Compound	Space group	System	observed	Method	Remark	Result
Gd5TiCo2	I4/mcm	-	-	DFT (PBE)	-	magnetization M 3.13 μB per atom
NbCrNi₂Sn₂	P6₃/mmc	-	-	DFT (r2SCAN)	-	magnetization M 0.53 μB per atom
Mn10Fe10B19	P1	-	-	DFT (r2SCAN)	-	magnetization M 1.09 μB per atom
Sb₂O₃	Ama2	-	-	r²SCAN+rVV10	-	magnetization M 0.00 μB per atom
CuAlGeS₄	Imma	-	-	DFT (r2SCAN)	-	calculated energy band gap 0.52 eV
KPO₃	Pnma	-	KPO3 (phase not stated): density = 2.393 g/cm³	DFT (r2SCAN)	-	mass per unit volume 2.43 g/cm3; energy above the lowest-energy combination of other phases 13 meV atom⁻¹; E_coh 4.99 eV/atom
ZnSbF₇	Imma	-	-	DFT (r2SCAN)	-	mass per unit volume 3.73 g/cm3; energy above the lowest-energy combination of other phases -46 meV atom⁻¹; E_coh 3.64 eV/atom
Zn2Mo3O8	R3m	-	-	r²SCAN+D4	-	mass per unit volume 6.09 g/cm3; energy above the lowest-energy combination of other phases 50 meV atom⁻¹
Cu3TiO4	P-1	-	-	DFT (r2SCAN)	-	formation energy per atom -1.60 eV/atom
KPt₄Ge₂	I4₁/amd	-	-	DFT (r2SCAN)	-	volume per atom 18.3 Å^3/atom
Mg2HfO4	Imma	-	-	DFT (r2SCAN)	-	mass per unit volume 5.90 g/cm3; E_coh 6.28 eV/atom
K₂V₂HCl₅	Amm2	-	-	hybrid DFT (HSE06)	-	calculated energy band gap 4.28 eV
MnNi₆AlH	F4̄3m	-	-	DFT (PBE)	-	magnetization M 0.50 μB per atom
KCrCoP₂	I4̄m2	-	-	DFT (r2SCAN)	-	volume per atom 19.1 Å^3/atom
HfTiCo₄Si₂	P4/mmm	-	-	DFT (r2SCAN)	-	formation energy per atom -0.62 eV/atom
HoAu3	Pmmn	-	-	DFT (r2SCAN)	4f levels left out	calculated energy band gap 0.00 eV
BaHf(BO₃)₂	R3̄	-	-	DFT (PBE)	-	calculated energy band gap 4.86 eV
LaIr₃Sn₄	P4/mmm	treated as non-magnetic	-	DFT (r2SCAN)	-	volume per atom 21.9 Å^3/atom
Ba₂Pd₄GaSn	Pnnm	-	-	r²SCAN+rVV10	-	mass per unit volume 7.56 g/cm3; E_coh 4.29 eV/atom; D(E_F) 0.472 per eV per atom
D022-TiGa₃	I4/mmm	-	volume = 15.67 Å³/atom (diffraction)	DFT (r2SCAN)	-	volume per atom 15.4 Å^3/atom
TlSnSbO₆	P4̄2₁m	-	-	r²SCAN+rVV10	-	magnetization M 0.00 μB per atom
K₂Ni₃O₄	R3̄m	-	-	r²SCAN+rVV10	-	formation energy per atom -1.28 eV/atom
Ti₂OF₅	I4/mmm	-	-	PBEsol+Gutzwiller	-	DFT+Gutzwiller mass renormalization 1.20; electronic specific heat coefficient per formula unit (Gutzwiller approximation) 9.7 mJ/(mol K²); single-axis root-mean-square local moment of the most magnetic atom in the Gutzwiller approximation 1.16 Bohr magnetons
HfNi₂Zn	Fm3̄m	-	-	DFT (r2SCAN)	-	volume per atom 13.6 Å^3/atom
ScIr₂In	Fm3̄m	-	-	DFT (r2SCAN)	-	mass per unit volume 13.68 g/cm3; energy above the lowest-energy combination of other phases -28 meV atom⁻¹; E_coh 5.90 eV/atom; D(E_F) 0.11 per eV per atom
K₂YAuTe₃	P6₃/mmc	-	-	DFT (PBE)	-	formation energy per atom -1.09 eV/atom
LiNi₂F₆	R3	-	-	r²SCAN+U	the magnetic order is undecided	largest local moment 1.46 Bohr magnetons; saturation magnetic polarisation J_s 0.36 T; abs((N_↑ − N_↓)/(N_↑ + N_↓)) at E_F 100 %; E(lowest non-FM order) − E(FM) 3 meV per magnetic atom
Ta₃NiSe	P4/nmm	-	-	r²SCAN+rVV10	-	mass per unit volume 13.13 g/cm3; energy above the lowest-energy combination of other phases 242 meV atom⁻¹; E_coh 6.74 eV/atom; D(E_F) 0.71 per eV per atom
CrO(OH)	Pmn2₁	-	-	r²SCAN+U	-	degree of spin polarisation of a current flowing in the best direction 0.0 %; maximal altermagnetic spin-splitting energy 0.00 eV; average altermagnetic spin splitting 0.000 eV; stabilization energy of the best altermagnetic state over the best non-altermagnetic state -18.6 meV per magnetic atom
SrBe₂N₂	I4/mcm	-	-	hybrid DFT (HSE06)	-	magnetization M 0.00 μB per atom
baryte (BaSO₄)	-	-	-	G0W0 with the Bethe-Salpeter equation (from r²SCAN)	-	calculated E_g^opt (G0W0+BSE) 8.55 eV; G0W0-BSE energy of the first direct exciton 8.59 eV; calculated electron–hole binding energy counted in the optical gap E_opt 1.03 eV
Ca₃MgCo₂Ni₆	R3m	-	-	DFT (r2SCAN)	-	mass per unit volume 5.76 g/cm3; E_coh 3.84 eV/atom; D(E_F) 0.66 per eV per atom